First-principles data

PBE run on Os (space group P63/mmc) finished: density of states within about 0.2 eV of the Fermi level = 0.578 states/eV per atom, mean Fermi velocity = 7.963 10⁵ m/s
r2SCAN run on CNRuTa (space group P3m1, No. 156) finished: volume = 10.8 Å³ per atom
revPBE run on MgAgAs-type hafnium nickel stannide, under biaxial strain of +1.2% in the (001) plane finished: volume = 19.8 Å³ per atom; vs experiment: unstrained HfNiSn (F-43m): volume 18.76 Å³/atom (diffraction)
PBEsol run on defect chalcopyrite cadmium gallium sulfide (space group I-4, No. 82), at 3 gigapascals finished: electron effective mass = 0.22 electron masses; vs experiment: CdGa2S4 (I-4) at ambient pressure: electron mass 0.19 m_e (single crystal, in the basal plane, 10 K, analysis of measured exciton spectra)
PBEsol run on Sr2NCl (space group R-3m) finished: elastic constant C33 = 92.74 GPa, elastic constant C44 = 30.17 GPa, Poisson's ratio (Hill average) = 0.249, longitudinal speed of sound in a polycrystal = 4.810 km/s, transverse speed of sound in a polycrystal = 2.780 km/s, elastic Debye temperature = 325.7 K
r2SCAN run on AlBN2 (space group P-4m2), +1.5% shear strain between [001] and [100] finished: energy relative to the unstrained cell = 1.258 meV/atom, shear stress = 3.325 GPa
PET-OMAD-S (machine-learned potential) run on WC-type niobium(III) nitride finished: volume = 10.7 Å³ per atom; vs experiment: volume 10.44 Å³/atom (diffraction)
PBEsol run on Hf2Pd (space group I4/mmm, No. 139), under biaxial strain of -0.5% in the (001) plane finished: resistivity times mean free path, ρλ (in the basal plane) = 12.13 10⁻¹⁶ Ω m², resistivity times mean free path, ρλ (along c) = 12.06 10⁻¹⁶ Ω m², energy relative to the unstrained cell = 0.587 meV/atom, mean in-plane stress, positive in tension = -0.849 GPa
GW (G0W0@PBE) run on zinc-blende aluminum monophosphide (space group F-43m, No. 216), under biaxial strain of +1% in the (001) plane finished: theoretical band gap = 2.19 eV; vs experiment: unstrained AlP (zincblende, F-43m): band gap 2.49 eV (0 K, indirect)
PBEsol run on ordered BeSe0.5S0.5 (space group P-4m2, No. 115), (1+1) SL finished: volume = 15.5 Å³ per atom
LDA run on ordered K0.5Na0.5F (space group P4/mmm, No. 123) finished: theoretical band gap = 5.35 eV
PBEsol run on RbN3 (space group P4/mmm), at 8 GPa finished: electron effective mass = 0.55 electron masses
PBE+D3 run on Na3As-type trilithium phosphide, under biaxial strain of +0.5% in the (11-20) plane finished: theoretical smallest direct gap = 2.164 eV
PBEsol run on fluorite-type nickel disilicide finished: density of states within about 0.2 eV of the Fermi level = 0.297 states/eV per atom, mean Fermi velocity = 6.591 10⁵ m/s, Drude plasma energy (mean over directions) = 5.541 eV, resistivity times mean free path, ρλ (mean over directions) = 12.83 10⁻¹⁶ Ω m²; vs experiment: plasma energy 4.6 eV (Drude fit to optical constants)
LDA run on LaSr (space group P4/mmm, No. 123) (remark: doubtful: the cell and its end members may not have kept one structure) finished: energy of mixing from Sr and La in the Fm-3m structure = 190.2 meV/atom
PBEsol run on hexagonal close-packed lanthanum metal, under biaxial strain of -0.75% in the (10-10) plane finished: density of states within about 0.2 eV of the Fermi level = 1.756 states/eV per atom, Drude plasma energy (mean over directions) = 5.377 eV, resistivity times mean free path, ρλ (mean over directions) = 8.110 10⁻¹⁶ Ω m², energy relative to the unstrained cell = 0.867 meV/atom, mean in-plane stress, positive in tension = -0.484 GPa
PBE run on trinickel silicide (space group Pm-3m, No. 221), ε_[110] = -2.4%, uniaxial finished: theoretical band gap = 0.00 eV; vs experiment: unstrained Ni3Si (Pm-3m): band gap 0 eV (metallic, no gap)
PBEsol run on Co2Si2Zr (space group I4/mmm, No. 139) finished: density of states within about 0.2 eV of the Fermi level = 0.518 states/eV per atom, shear modulus (Hill average) = 117.8 GPa, Young's modulus (Hill average) = 295.4 GPa, elastic constant C11 = 329.5 GPa, elastic constant C12 = 132.5 GPa, elastic constant C13 = 132.6 GPa
r2SCAN run on LaZn5 (space group P6/mmm, No. 191) finished: density of states within about 0.2 eV of the Fermi level = 0.355 states/eV per atom
PBE run on Al6NP5 (space group P31m, No. 157) finished: hole mass (harmonic mean over directions) = 0.431 m_e, energy of mixing from AlN and AlP in the P63mc structure = 78.45 meV/atom
LDA run on AlCu (space group P-6m2) finished: theoretical band gap = 0.00 eV; vs experiment: AlCu (body-centered orthorhombic): band gap 0 eV (metallic, no gap)
PBEsol run on ordered Ga0.5Al0.5N (space group P-4m2, No. 115) finished: elastic constant C13 = 153.7 GPa, elastic constant C33 = 274.0 GPa, elastic constant C44 = 164.6 GPa, Poisson's ratio (Hill average) = 0.259, Vickers hardness (empirical estimate) = 16.94 GPa, longitudinal speed of sound in a polycrystal = 8.526 km/s
PET-OMAD-S (machine-learned potential) run on As3GaIn2 (space group I-4m2, No. 119) finished: volume = 26.3 Å³ per atom
PBEsol run on AlB2-type titanium diboride (space group P6/mmm, No. 191) finished: density of states within about 0.4 eV of the Fermi level = 0.139 states/eV per atom, shear modulus (Hill average) = 270.9 GPa, Young's modulus (Hill average) = 606.5 GPa, elastic constant C11 = 680.0 GPa, elastic constant C12 = 69.94 GPa, elastic constant C13 = 108.9 GPa; vs experiment: shear modulus 230 GPa (300 K), Young's modulus 565 GPa (polycrystal, 293 K, evaluated trend of published measurements), C11 690 GPa (single crystal), C12 56.5 GPa (single crystal, 300 K, rectangular parallelepiped resonance), C13 95.25 GPa (single crystal, 300 K)